First-principles data

CuZr$_{6}$Te$_{2}$ [P-62m, hexagonal] | GGA-PBEsol | minimum eigenvalue of the electron-phonon resistivity tensor ρ$_{e}$-ph at room temperature: 24.18 μΩ cm | ratio of the resistivity along the least conductive direction to that along the most conductive: 8.44 | resistivity due to phonon scattering at 77 K, calculated with Ziman's formula: 8.93 μΩ cm | temperature coefficient of resistivity (TCR) due to electron-phonon scattering at room temperature: 0.36 % per K | Drude relaxation time at room temperature: 17.2 fs | PBEsol plasma energy: 2.20 eV
ScCuTeSe [P2$_{1}$/m, monoclinic] | HSE06 hybrid DFT | calculated smallest valence-to-conduction band separation at the same k-point: 0.87 eV | crystallographic density D$_{x}$: 5.27 g cm⁻³
LaLi$_{3}$As$_{2}$ [P-3m1, trigonal] | DD-r2SCANH with spin-orbit coupling | energy by which the lowest direct gap exceeds the band gap with the DD-r2SCANH functional: 0.45 eV
ordered W$_{0.5}$Mo$_{0.5}$S$_{2}$ [P-6m2, hexagonal] | r2SCAN+D4 | mean atomic volume: 19.9 Å^3/atom
NbCa$_{2}$N$_{3}$ [Cmc2$_{1}$, orthorhombic] | r2SCAN+rVV10 | formation enthalpy: -1.42 eV per atom
SbSeBr [Pnma, orthorhombic] | a calculation of effective masses (r2SCAN on HSE06's structure, without spin-orbit coupling) | hole effective mass in the lightest direction: 1.64 m₀ | largest principal effective mass of holes: 5.16 m₀ | splitting between the top two valence bands at the VBM: 0.20 eV | closest approach in energy of the next band to the lowest conduction band in the vicinity of the CBM: 0.00 eV | minimum splitting between the top two valence bands near the VBM: 0.00 eV | larger of mean m$_{e}$* and mean m$_{h}$* at the r²SCAN level: 2.80 m₀
In$_{3}$Ni$_{2}$ [P-3m1, trigonal] | a learned potential, at 300 K with vibrations, on a structure that the potential relaxed and DFT didn't | vibrationally corrected equilibrium volume at room temperature (machine learning interatomic potential): 17.62 Å^3/atom; vs experimental value: volume 17.65 Å³/atom (diffraction)
InSeBr [Pmmn] | HSE06+D3 | magnetic moment per atom: 0.00 Bohr magnetons per atom
GaInSe$_{3}$ [P6$_{1}$, hexagonal] | r2SCAN meta-GGA | ε$_{s}$: 11.7
AuLi$_{5}$K$_{4}$ [I4/mmm, tetragonal], spin polarisation off | r2SCAN meta-GGA | crystallographic density D$_{x}$: 1.64 g cm⁻³ | E$_{coh}$: 1.58 eV per atom | DOS(E$_{F}$): 0.556 per eV per atom
V$_{2}$ZrH$_{3}$ [R3m, rhombohedral] | r2SCAN meta-GGA | crystallographic density D$_{x}$: 5.70 g cm⁻³ | E$_{hull}$ (compound itself excluded from the hull): 71 meV atom⁻¹ | E$_{coh}$: 4.01 eV per atom | DOS(E$_{F}$): 0.40 per eV per atom
SnGa$_{5}$Sm$_{3}$O$_{14}$ [P3, trigonal], temperature: 300 | r2SCAN meta-GGA | κ$_{L}$,c(300 K) from DFT (r2SCAN) + phonon BTE: 2.02 W/(m·K)
AuRb [P6$_{3}$/mmc, hexagonal] | r2SCAN meta-GGA | formation enthalpy: -0.32 eV per atom
SbF3 [P212121] | r2SCAN+rVV10 | formation enthalpy: -2.49 eV per atom; vs experimental value: SbF3 (orthorhombic, Ama2): formation enthalpy -915.5 kJ/mol, or -2.372 eV/atom (298 K)
ZrPdRa$_{2}$O$_{6}$ [Fm-3m, cubic] | HSE06 hybrid DFT | calculated energy gap: 2.56 eV
monoclinic celsian Al$_{2}$BaSi$_{2}$O$_{8}$ | HSE06 hybrid DFT | mean atomic volume: 14.3 Å^3/atom; vs experimental value: Al2BaSi2O8 (P21/c): volume 14.35 Å³/atom (diffraction)
NaAl5Ge [Cmcm] | r2SCAN+rVV10 | mean atomic volume: 19.8 Å^3/atom
Co$_{2}$ThB$_{2}$ [I4/mmm, tetragonal] | GGA-PBEsol | minimum eigenvalue of the electron-phonon resistivity tensor ρ$_{e}$-ph at room temperature: 6.08 μΩ cm | ratio of the resistivity along the least conductive direction to that along the most conductive: 3.21 | resistivity due to phonon scattering at 77 K, calculated with Ziman's formula: 1.56 μΩ cm | temperature coefficient of resistivity (TCR) due to electron-phonon scattering at room temperature: 0.40 % per K | Drude relaxation time at room temperature: 23.5 fs | PBEsol plasma energy: 4.30 eV
ordered Ba$_{0.5}$Sr$_{0.5}$Tl$_{3}$ [P4/mmm, tetragonal] | r2SCAN meta-GGA | crystallographic density D$_{x}$: 9.53 g cm⁻³ | E$_{hull}$ (compound itself excluded from the hull): 64 meV atom⁻¹ | E$_{coh}$: 2.35 eV per atom | DOS(E$_{F}$): 0.65 per eV per atom
D022 Ni$_{3}$V | GGA-PBEsol | minimum eigenvalue of the electron-phonon resistivity tensor ρ$_{e}$-ph at room temperature: 13.48 μΩ cm | ratio of the resistivity along the least conductive direction to that along the most conductive: 1.04 | resistivity due to phonon scattering at 77 K, calculated with Ziman's formula: 1.29 μΩ cm | temperature coefficient of resistivity (TCR) due to electron-phonon scattering at room temperature: 0.39 % per K | Drude relaxation time at room temperature: 23.8 fs | PBEsol plasma energy: 3.86 eV
PaNSe [P4/nmm, tetragonal] | r2SCAN+rVV10 | formation enthalpy: -2.06 eV per atom
BiCa$_{2}$TlTe$_{4}$ [Cmmm, orthorhombic] | derived from perturbation theory for the dielectric response (r2SCAN) | highest principal index of refraction: 3.94 | average Born effective charge of Tl: 2.98 e
Al$_{2}$Na$_{2}$Sb$_{2}$O$_{7}$ [P-3m1, trigonal] | r2SCAN+rVV10 | formation enthalpy: -2.28 eV per atom
γ-WO$_{3}$ | r2SCAN meta-GGA | formation enthalpy: -2.31 eV per atom; vs experimental value: formation enthalpy -2.184 eV/atom